compound & symmetry & case & method & result & measured \\
\hline
In2Al3AsSb4 & R3m & - & r2SCAN meta-GGA & cell length a 4.403 Å; cell length c 54.15 Å; density 4.782 g/cm3; ⟨dNN⟩ 2.669 Å & - \\
Rb2HOBr & #11 & - & r2SCAN meta-GGA & cell length a 6.961 Å; b 4.474 Å; cell length c 8.926 Å; density 3.369 g/cm3; ⟨dNN⟩ 2.142 Å; ∠(a, c) of the conventional cell 108.2 degrees & a = 6.918, b = 4.483, c = 8.85 Å (single crystal, single-crystal X-ray diffraction, on the paper's own axes) \\
Gd3ZrO & P-4m2 & -1.5% uniaxial strain along [001] & DFT (PBEsol) & cell length a 4.822 Å; cell length c 4.720 Å; density 8.759 g/cm3; ⟨dNN⟩ 2.583 Å; minimum first-shell coordination distance d_min of O 2.360 Å; maximum first-shell O–neighbour separation r_max 2.411 Å & - \\
BaCaPtAl & R3m & - & r2SCAN meta-GGA & cell length a 4.354 Å; cell length c 24.73 Å; density 4.902 g/cm3; ⟨dNN⟩ 2.901 Å & - \\